Calculated properties

When C10H8Br2Cl2N2Pt (P-1) is measured, the volume is 13.07 Å³/atom (150 K, diffraction). optB88-vdW predicts that C₁₀H₈Br₂Cl₂N₂Pt in P1̄ has a volume of 12.8 Å³ per atom.
r2SCAN+D3(BJ) predicts that C₆H₆N₂O₂Te in P1̄ (under 1.5 GPa pressure) has a volume of 10.3 Å³ per atom.
Experiment gives unstrained CdSe (P63mc) a volume of 28.05 Å³/atom (diffraction). Stillinger-Weber (force field) gives hexagonal CdSe (uniaxial strain ∥ [11̄00]: -1.2%) a volume of 27.5 Å³ per atom.
rev-vdW-DF2 gives Pb₂TeSe₆ in C2/m a volume of 27.9 Å³ per atom.
Measurements on ZnSe (F-43m) find a volume of 22.76 Å³/atom (diffraction). GGA-PBEsol predicts that ZnSe in P4₂/mnm has a volume of 23.6 Å³ per atom.
Experimentally, V3Pd (Pm-3n) has a volume of 13.96 Å³/atom (diffraction). r2SCAN+SOC predicts that A15 V₃Pd has a volume of 13.7 Å³ per atom.
In the lab, unstrained VB (Cmcm) shows a volume of 9.43 Å³/atom (diffraction). GGA-PBEsol gives CrB-type VB (uniaxial strain ∥ [010]: -1.5%) a volume of 8.8 Å³ per atom.
HSE12s predicts that ordered Mg₃PdAl₀.₅Ga₀.₅ in Pmm2 has a volume of 19.2 Å³ per atom.
r²SCAN gives ordered ZnSn₀.₅Ge₀.₅P₂ in C2 (ordered, space group C2) a volume of 21.2 Å³ per atom.
GGA-PBEsol predicts that CuSiF6 in P-31c has a volume of 10.6 Å³ per atom.
When Bi2O3 (P-421c) is measured, the volume is 16.91 Å³/atom (diffraction). PET-OMAD-S (machine-learned potential) predicts that Bi2O3 in P-421c has a volume of 16.7 Å³ per atom.
r²SCAN predicts that AgCu₂Sn₄ in C2/m has a volume of 21.1 Å³ per atom.
r²SCAN predicts that TiNbRh₂Cu in Ama2 has a volume of 15.6 Å³ per atom.
LDA predicts that MnFeGe in Pmmn ((001) plane strained biaxially by +1.6%) has a volume of 12.3 Å³ per atom.
MACE-MPA-0 (machine-learned potential) predicts that FePdMg2N in P4/mmm has a volume of 13.3 Å³ per atom.
GGA-PBEsol gives TiNb₂WCo₂ in I4mm ((001) plane strained biaxially by +1.5%) a volume of 14.7 Å³ per atom.
HSEsol gives Pd₃Ag₂ in P4/mmm ((001) plane strained biaxially by -1%) a volume of 15.2 Å³ per atom.
GGA-PBEsol predicts that Ba2In5Al3 in P-4m2 (at 1 GPa) has a volume of 26.0 Å³ per atom.
r2SCAN+D3(BJ) predicts that Ti₃S₃Se₂Te in P3m1 has a volume of 21.3 Å³ per atom.
GGA-PBEsol predicts that Sn2HgZnS4 in R3m has a volume of 26.3 Å³ per atom.
PET-OMat-S (machine-learned potential) predicts that Ti₂CoAl₅ in P4/mmm (under 3 GPa pressure) has a volume of 14.5 Å³ per atom.
CHGNet 0.3.0 (machine-learned potential) gives Ni3Pt4Cu in P4/mmm (at 10 GPa) a volume of 12.9 Å³ per atom.
PET-OMat-S (machine-learned potential) predicts that HfSnPt2S8 in C2/m has a volume of 22.2 Å³ per atom.
As measured, CuAlS2 (I-42d) has a volume of 18.57 Å³/atom (diffraction). PET-MAD-S 1.6 (machine-learned potential) predicts that CuAlS₂ in P4₂/m has a volume of 23.6 Å³ per atom.